Simulation summary

crystal & space group & case & functional & remark & result & experiment \\
\hline
zirconium(III) nitride (ZrN) & P-62m, #189 & +2.4% biaxial strain in the (0001) plane & LDA & - & softest optical mode frequency at q = 0 (negative if unstable) 138.9 cm-1 & - \\
TiCuCoAl & F-43m & - & PBEsol & - & bulk modulus K 173 GPa & - \\
coesite (silicon(IV) oxide) & - & +2.4% biaxial strain in the (100) plane, other dimensions held & PBEsol & without LO-TO splitting & highest-frequency Γ mode without LO–TO splitting 1137 cm-1 & unstrained SiO2 (rutile (stishovite), P42/mnm): highest zone-centre phonon = 967 cm⁻¹ (Raman scattering) \\
SrAgI2Br & C2, #5 & on the lattice of BaAgI2Br & r2SCAN & without LO-TO splitting & highest-frequency Γ mode without LO–TO splitting 126 cm-1 & - \\
Cu4AlGaS6 & Cm, #8 & -1.2% biaxial strain in the (001) plane & HSE06 & - & calculated E_gap 0.0 eV & - \\
La6Cu2SiGeSe14 & P3, #143 & -3.6% uniaxial strain along [1-100] & HSE06 & - & calculated E_gap 2.3 eV & - \\
Hf3ZrCN3 & I4mm, #107 & - & PBEsol & without LO-TO splitting & highest-frequency Γ mode without LO–TO splitting 606 cm-1 & - \\
KAg2SbSe4 & I-42m, #121 & -0.5% biaxial strain in the (100) plane & r2SCAN & - & calculated E_gap 0.3 eV & - \\
Pb4CdS3Se2 & I4mm, #107 & - & HISS & - & softest optical mode frequency at q = 0 (negative if unstable) -49.72 cm-1 & - \\
Sn6S3Te2Se & Cm, #8 & - & PBEsol & - & bulk modulus K 47 GPa & - \\
Sr2Zn2Al & Immm & - & HSE12s & - & softest optical mode frequency at q = 0 (negative if unstable) 81.46 cm-1 & - \\
WMoRh2 & Pmmm, #47 & - & HISS & - & ΘD (elastic) 493.3 K & - \\
MgZrIrCo & F-43m, #216 & +1.5% biaxial strain in the (110) plane & r2SCAN & without LO-TO splitting & highest-frequency Γ mode without LO–TO splitting 315 cm-1 & - \\
ZrW2O8 & P-3m1 & - & HSE06+D3 & - & softest optical mode frequency at q = 0 (negative if unstable) 48.83 cm-1 & - \\
HfTiNbN3 & I4mm, #107 & at 1.5 GPa & HSE06 & - & N(E) within ~0.2 eV of EF 0.249 states/eV per atom & - \\
W2CrFe & Fm-3m, #225 & on the lattice of Ta2CrFe & PBEsol & doubtful & average Fermi velocity 2.797 10⁵ m/s & - \\